Calculated properties

At the LDA (VWN) level, BiSbSe2Te (R3m) shows a calculated bandgap of 0.3 eV. Experimentally, BiSbSe2Te (alloy, R-3m) has a band gap of 0.16 eV (300 K, onset of infrared transmittance).
According to PBEsol, the (110) surface of chalcopyrite ZnSnP2 (I-42d) (4.0 Å film) has a calculated bandgap of 1.1 eV. As measured, bulk ZnSnP2 (I-42d) has a band gap of 1.45 eV (298 K).
At the HSE06 level, In5P3As2 (I-4m2) shows a calculated bandgap of 1.0 eV. In experiments on In5P3As2 (alloy, F-43m), the band gap is 0.93 eV (film, 4 K, photoluminescence).
At the HSE06 level, the (110) rock-salt cesium chloride surface (7.3-Å-thick slab) shows a calculated bandgap of 5.1 eV. Experiment gives bulk CsCl (Pm-3m) a band gap of 8.3 eV.
At the PBE+D3(BJ) level, a sheet of Sn2SeSTe2 shows a calculated bandgap of 0.0 eV.
At the r2SCAN+rVV10 level, the (101) LaRu2P2 surface (I4/mmm) (11.3-Å-thick slab) shows a calculated bandgap of 0.0 eV. In the lab, bulk LaRu2P2 (I4/mmm) shows a band gap of 0 eV (a metal, no gap).
According to HSE06@PBE, wurtzite AlN (P63mc) has a calculated bandgap of 5.5 eV. In experiments on AlN (P63mc), the band gap is 5.9 eV (hexagonal, 293 K).
At the vdW-DF-cx level, Nb3W3C5 (Cm) shows a calculated bandgap of 0.0 eV.
At the HSEsol level, the (110) indium phosphide surface (6.2-Å-thick slab) shows a calculated bandgap of 1.1 eV. Measurements on bulk InP (F-43m) find a band gap of 1.35 eV (300 K).
At the PBE level, a sheet of Zr4SeS7 shows a calculated bandgap of 1.0 eV.
According to PBE+D3(BJ), a (001) film of SrS (about 9 Å thick, with Pb for the outermost Sr) has a calculated bandgap of 1.1 eV.
According to PBEsol0, a sheet of bismuth telluride (R-3m) (1-layer) has a calculated bandgap of 2.1 eV. In the lab, Bi2Te3 (rhombohedral tetradymite, R-3m) shows a band gap of 0.14 eV (film, 10 layers, 300 K, ARPES).